DFT results

Formula, Symmetry, System, Method, Remark, Result, measured
Al2 Cu3 Pd3, R-3m, under 4 GPa pressure, PET-OMAD-S (machine-learned potential), -, volume per atom 12.9 Å3/atom, -
LaYSc2O6, P4/mmm, -, RPBE, -, average electron effective mass 0.66 mₑ, -
ordered Hf0.5Zr0.5O2, Pc, -, DFT-PBE, -, average electron effective mass 1.40 mₑ, -
Au1 Sc1 Si1, P-6m2, -1.5% isotropic strain within the (0001) plane, PET-MAD-S 1.6 (machine-learned potential), -, volume per atom 17.4 Å3/atom, unstrained Au1 Sc1 Si1 (P-6m2): volume = 17.42 Å³/atom (diffraction)
Al3N2As, P3m1, -, DFT-PBEsol, -, electronic DOS in a window of about ±0.2 eV centered on the Fermi energy 0.193 states/eV per atom, -
As1 Cd1 P1 Sn1, R3m, -, DFT-PBEsol, -, a-axis lattice constant 4.247 Å; c lattice constant 20.61 Å; theoretical density 5.215 g/cm³; average nearest-neighbour interatomic distance 2.567 Å; shortest P–neighbor distance in the first coordination shell 2.598 Å; longest P bond length in the first coordination shell 2.646 Å, -
ordered W0.6Mo0.4, Fmmm, -1% isotropic strain within the (001) plane, DFT-PBE, -, electronic DOS in a window of about ±0.2 eV centered on the Fermi energy 0.512 states/eV per atom; E_strain 5.232 meV per atom; mean biaxial stress (tension positive) -5.319 GPa, -
ordered Sc0.6Ga0.4N, I4/mmm, cell parameters taken from Sc3In2N5, BLYP, -, "computed direct gap Eg,dir 0.147 eV", -
In (indium), Pm-3m, -, DFT-r2SCAN, -, volume per atom 28.3 Å3/atom, In (I4/mmm): volume = 26.14 Å³/atom (diffraction)
ordered TlGaSe1.5Te0.5, P3m1, [11-20] axis strained uniaxially by -1.2%, PBE+D3(BJ), -, volume per atom 28.5 Å3/atom, -
Ba2 O6 P1 Sb1, Fm-3m, -, DFT-PBE, -, a-axis lattice constant 8.157 Å; theoretical density 6.406 g/cm³; average nearest-neighbour interatomic distance 2.052 Å, -
HfAuGa, P-6m2, +1.5% biaxial strain in the (0001) plane, revPBE, -, computed band gap 0.00 eV, -
Ga3Al, I4/mmm, at 16 GPa, DFT-PBE, -, lowest q = 0 optical phonon frequency ν_opt (minus sign if imaginary) 117.8 cm-1, -
w-boron nitride, P63mc, +1.5% isotropic strain within the (0001) plane, PET-OMAD-S (machine-learned potential), -, volume per atom 6.0 Å3/atom, unstrained BN (F-43m): volume = 5.91 Å³/atom (diffraction)
ordered CuGaS0.5Se1.5, -, atomically thin sheet, DFT-r2SCAN, doubtful, electron affinity χ 5.24 eV, -
ordered PbTi0.5Hf0.5O3, Amm2, -, HSE03, -, computed band gap 3.15 eV, -
LiGaS2 (lithium thiogallate), P3m1, -, DFT-PBE, -, computed band gap 0.00 eV, "LiGaS2 (Pna21): band gap = 3.93 eV (300 K, optical absorption)"
Mo2 N4 Nb1 Zr1, P2/m, -1.5% isotropic strain within the (001) plane, PET-OMat-S (machine-learned potential), -, E_strain 8.160 meV per atom; mean biaxial stress (tension positive) -8.195 GPa, -
S2 Tl1 Y1, R-3m, -, r2SCANh, -, computed band gap 2.23 eV, -
rock-salt zirconium nitride, -, -, vdW-DF-cx, -, volume per atom 11.9 Å3/atom, volume = 11.99 Å³/atom (diffraction)
ordered Ga1.5Al0.5BN3, Amm2, under 1 GPa pressure, vdW-DF-cx, -, "computed direct gap Eg,dir 2.206 eV", -
cubic cesium lead bromide, Pm-3m, [110] axis strained uniaxially by +3%, LAK, -, volume per atom 43.3 Å3/atom, unstrained CsPbBr3 (Pm-3m): volume = 40.45 Å³/atom (diffraction)
PtNiGeSi, Pmn21, -, PET-OMat-S (machine-learned potential), -, volume per atom 14.6 Å3/atom, -
Zr3Si3N8, P-6, -, DFT-PBE, -, volume per atom 13.9 Å3/atom, -